DFT results

orthorhombic elemental iodine (space group Cmce)
functional: r²SCAN-L
mean atomic volume: 44.2 Å³ per atom
lab value: volume = 41.15 Å³/atom (100 K, diffraction)

Pb3Bi(PO4)3 (space group Cc)
functional: r2SCAN meta-GGA
mean atomic volume: 14.9 Å³ per atom

rocksalt ytterbium(II) telluride
functional: DFT (PBEsol)
mean atomic volume: 29.2 Å³ per atom
lab value: volume = 32.31 Å³/atom (diffraction)

L12 ScPt3 (space group Pm-3m)
functional: LAK
mean atomic volume: 16.4 Å³ per atom
lab value: volume = 15.50 Å³/atom (diffraction)

Bi2ZnB2O7 (space group Pba2)
functional: rev-vdW-DF2
mean atomic volume: 12.3 Å³ per atom
lab value: volume = 12.13 Å³/atom (293 K, diffraction)

K3CdB5O10 (space group P21/c)
functional: B3LYP
remark: it relaxed far from the starting structure
mean atomic volume: 14.9 Å³ per atom
lab value: volume = 13.75 Å³/atom (296 K, diffraction)

alpha-arsenic
functional: HSE06+D3
mean atomic volume: 20.1 Å³ per atom
lab value: volume = 21.52 Å³/atom (299 K, diffraction)

clinopyroxene calcium magnesium disilicate, geometry: r2SCAN
functional: AFQMC
remark: in a supercell of 20 atoms, carried to the infinite crystal by the RPA
mean atomic volume: 11.0 Å³ per atom
lab value: volume = 10.98 Å³/atom (diffraction)

Al1 Re2 (space group I4/mmm)
functional: vdW-DF3-opt2
mean atomic volume: 14.3 Å³ per atom

zinc-blende GaN (space group F-43m)
functional: r²SCAN+D4
mean atomic volume: 11.3 Å³ per atom
lab value: GaN (P63mc): volume = 11.52 Å³/atom (diffraction)

CsMnBr3 (caesium manganese bromide) (space group P6_3/mmc)
functional: r2SCAN meta-GGA
mean atomic volume: 33.1 Å³ per atom
lab value: volume = 32.76 Å³/atom (diffraction)

211 MAX phase Nb2AlC
functional: revPBE+D3
mean atomic volume: 14.0 Å³ per atom

tetragonal barium tungsten oxide
functional: r²SCAN, at 300 K with vibrations
mean atomic volume: 17.1 Å³ per atom

skutterudite rhodium triarsenide
functional: HSE06 hybrid DFT
mean atomic volume: 18.9 Å³ per atom
lab value: volume = 18.86 Å³/atom (diffraction)

B1 lanthanum mononitride
functional: DFT (PBE)
mean atomic volume: 18.7 Å³ per atom
lab value: volume = 18.30 Å³/atom (diffraction)

alpha-K2Hg3Sn2S8
functional: DFT (PBE)
mean atomic volume: 30.0 Å³ per atom
lab value: volume = 27.20 Å³/atom (293 K, diffraction)